Experiment gives Ag3PS4 (Pmn21) a volume of 21.32 Å³/atom (diffraction). At the r²SCAN+D4 level, Ag3PS4 (silver orthothiophosphate) in No. 31 shows an atomic volume of 21.0 A^3/atom.
At the PET-OMat-S (machine-learned potential) level, ordered Ba1.5Sr0.5GeSe4 in No. 6 shows an atomic volume of 31.9 A^3/atom.
According to PET-OMAD-S+D3(BJ) (machine-learned potential), NaHgSe in No. 12 has an atomic volume of 24.4 A^3/atom.
In the lab, Nb3Ge (Pm-3n) shows a volume of 17.25 Å³/atom (diffraction). According to LDA, A15 triniobium germanide has an atomic volume of 16.2 A^3/atom.
At the PBEsol level, ordered K1.5Rb0.5InSb in No. 6 shows an atomic volume of 36.5 A^3/atom.
According to r²SCANh, Sr2OIBr in No. 46 (under biaxial strain of -1.5% in the (100) plane) has an atomic volume of 29.5 A^3/atom.
According to HSE06, Li2CdSnS3Se in No. 8 has an atomic volume of 23.5 A^3/atom.
At the PET-OMat-S (machine-learned potential) level, Au4Cu2Ga in No. 139 (remark: doubtful: it relaxed to a cell whose proportions differ from the given one's by over 8%) shows an atomic volume of 17.0 A^3/atom.
In the lab, unstrained CdS (P63mc) shows a volume of 25.12 Å³/atom (diffraction). According to Stillinger-Weber (force field), wurtzite CdS in P63mc (+2% uniaxial strain along [0001]) has an atomic volume of 25.1 A^3/atom.
According to r2SCAN, FeNi5 in No. 189 has an atomic volume of 10.7 A^3/atom.
According to MACE-MPA-0 (machine-learned potential), MgMnNi4Au2N2 in No. 139 (remark: not the ground state) has an atomic volume of 12.0 A^3/atom.
When CdO (Fm-3m) is measured, the volume is 12.94 Å³/atom (diffraction). According to r2SCAN, wurtzite CdO in P63mc has an atomic volume of 16.2 A^3/atom.
According to PET-OMat-S (machine-learned potential), ordered AlP0.8As0.2 in No. 119 (at p = 2 GPa) has an atomic volume of 20.9 A^3/atom.
At the r2SCAN level, ordered Cd0.25Mg0.75S0.5Te0.5 in No. 6 shows an atomic volume of 28.4 A^3/atom.
At the MACE-MPA-0 (machine-learned potential) level, Ag2MgSiS3Se in No. 8 shows an atomic volume of 23.2 A^3/atom.
According to GFN1-xTB (tight binding), ordered GaP0.75As0.25 in No. 156 has an atomic volume of 22.9 A^3/atom.
Measurements on CuAlS2 (I-42d) find a volume of 18.57 Å³/atom (diffraction). At the r²SCAN+D3(BJ)-ATM level, CuAlS2 (copper aluminium disulphide) in No. 194 shows an atomic volume of 18.3 A^3/atom.
At the PET-OMat-S (machine-learned potential) level, ordered AgBTe1.5Se0.5 in No. 5 shows an atomic volume of 23.3 A^3/atom.
At the SevenNet-0 (machine-learned potential) level, NaAu (sodium auride) in No. 225 shows an atomic volume of 30.8 A^3/atom.
According to r2SCAN, RbLiZnS2 in C2/c (+3% biaxial strain in the (100) plane) has an atomic volume of 23.0 A^3/atom.
At the vdW-DF-cx level, ordered TiMoSe2.5Te1.5 in No. 156 (under biaxial strain of +1% in the (0001) plane) shows an atomic volume of 23.4 A^3/atom.
At the PBEsol level, LiBaBi in P63/mmc shows an atomic volume of 32.1 A^3/atom.
At the PBEsol level, Rb5AuI4 in No. 139 (under biaxial strain of +1.5% in the (001) plane) shows an atomic volume of 48.5 A^3/atom.
At the LDA level, TiZnIr2 in No. 123 shows an atomic volume of 13.5 A^3/atom.